Simulation summary

compound	space group	case	theory	result	measured
tetragonal ZnSnSb2 (zinc tin antimonide)	I-42d, tetragonal	temperature: 300	DFT-r2SCAN	phonon thermal conductivity κ_ph in the direction where it is highest, from the Boltzmann equation with r2SCAN at 300 K 12.54 W m-1 K-1; lattice contribution to the thermal conductivity at 300 K (directional average, single isotope per element, r2SCAN + BTE) 12.71 W m-1 K-1; proportion of heat-carrying phonon scattering due to four-phonon interactions in an r2SCAN BTE calculation at 300 K 14.0 %; Λ at κ_cum/κ_L = 0.5 (r2SCAN phonon BTE, 300 K) 177.3 nm; r2SCAN phonon thermal conductivity in the a direction at 300 K from Boltzmann transport theory 12.54 W m-1 K-1; b-axis lattice thermal conductivity at 300 K from the Boltzmann transport equation with r2SCAN 12.54 W m-1 K-1	thermal conductivity = 4.1 W/(m K) (polycrystal, 85% dense, 295 K, less the electrons' part, laser flash)
tetragonal Mg2HgZnSe4 (magnesium mercury zinc selenide)	I-42m, tetragonal	-	DFT-r2SCAN	phonon thermal conductivity κ_ph in the direction where it is highest, from the Boltzmann equation with r2SCAN at 300 K 2.64 W m-1 K-1	-
rhombohedral CdGa4As4S	R3m, rhombohedral	temperature: 300	DFT-r2SCAN	phonon thermal conductivity κ_ph in the direction where it is highest, from the Boltzmann equation with r2SCAN at 300 K 19.33 W m-1 K-1; lattice contribution to the thermal conductivity at 300 K (directional average, single isotope per element, r2SCAN + BTE) 16.39 W m-1 K-1; proportion of heat-carrying phonon scattering due to four-phonon interactions in an r2SCAN BTE calculation at 300 K 12.7 %; Λ at κ_cum/κ_L = 0.5 (r2SCAN phonon BTE, 300 K) 93.5 nm; r2SCAN phonon thermal conductivity in the a direction at 300 K from Boltzmann transport theory 19.33 W m-1 K-1; b-axis lattice thermal conductivity at 300 K from the Boltzmann transport equation with r2SCAN 19.33 W m-1 K-1	-
tetragonal CuIn2AsTe2	I-4m2, tetragonal	-	r2SCAN+rVV10	phonon thermal conductivity κ_ph in the direction where it is highest, from the Boltzmann equation with r2SCAN at 300 K 9.74 W m-1 K-1; isotope effect P = κ_pure/κ_nat − 1 on the lattice thermal conductivity at 300 K in vdW-corrected r2SCAN 0.96 %	-
rhombohedral HgCdTe2 (mercury cadmium telluride)	R3m, rhombohedral	-	r2SCAN+rVV10	phonon thermal conductivity κ_ph in the direction where it is highest, from the Boltzmann equation with r2SCAN at 300 K 1.18 W m-1 K-1	-
tetragonal Cd4BeS5 (cadmium beryllium sulfide)	I-4, tetragonal	-	DFT-r2SCAN	phonon thermal conductivity κ_ph in the direction where it is highest, from the Boltzmann equation with r2SCAN at 300 K 6.31 W m-1 K-1	-
CuInGeSe4	I-4	-	r2SCAN+rVV10	phonon thermal conductivity κ_ph in the direction where it is highest, from the Boltzmann equation with r2SCAN at 300 K 6.16 W m-1 K-1; isotope effect P = κ_pure/κ_nat − 1 on the lattice thermal conductivity at 300 K in vdW-corrected r2SCAN 1.46 %	-
Mg2GeO4	Imma	-	DFT-r2SCAN	phonon thermal conductivity κ_ph in the direction where it is highest, from the Boltzmann equation with r2SCAN at 300 K 22.98 W m-1 K-1; r2SCAN isotope effect P = (κ_pure − κ_nat)/κ_nat on the lattice thermal conductivity at 300 K 2.88 %	-